Calculated properties

MgNaAgSnS4 (I-4) by HSE06 -> average volume per atom 25.1 Å3/atom
CoHgMg₂Zn₂ (No. 12) by PET-OMat-S (machine-learned potential) -> average volume per atom 16.9 Å3/atom
Cd₃Pt₂Sr (No. 191) by SevenNet-l3i5 (machine-learned potential) -> average volume per atom 23.0 Å3/atom
wurtzite gallium nitride, (112̄0) biaxial strain, ε = +1% by GFN1-xTB (tight binding) -> average volume per atom 13.1 Å3/atom [measured: unstrained GaN (P63mc): volume = 11.52 Å³/atom (diffraction)]
As₄Ba₂Co₃Ir (No. 21) by r2SCAN -> average volume per atom 20.1 Å3/atom
BiOPPb₄ (No. 107) by HSE06 -> average volume per atom 27.6 Å3/atom
AuGa₆La (No. 123) by r2SCAN-L -> average volume per atom 19.9 Å3/atom
Co₂VZn (No. 225) by r2SCAN -> average volume per atom 11.5 Å3/atom
Ba₂O₆PbZr (No. 225), -1% [111] uniaxial strain by r2SCAN -> average volume per atom 15.2 Å3/atom
ordered Sn₀.₂Ge₀.₇Si₀.₁ (No. 44) by optPBE-vdW -> average volume per atom 26.1 Å3/atom
C₆Ta₂V₃W (No. 99) by r2SCAN+SOC -> average volume per atom 10.0 Å3/atom
Pt₅Rh (No. 189) by PBEsol -> average volume per atom 14.9 Å3/atom